Calculated properties

compound & space group & system & method & V/N [Å^3/atom] & measured \\
\hline
NaSbF6 & Fm-3m & +1.5% uniaxial strain along [111] & LDA & 17.3 & unstrained NaSbF6 (Fm-3m): volume 17.13 Å³/atom (diffraction) \\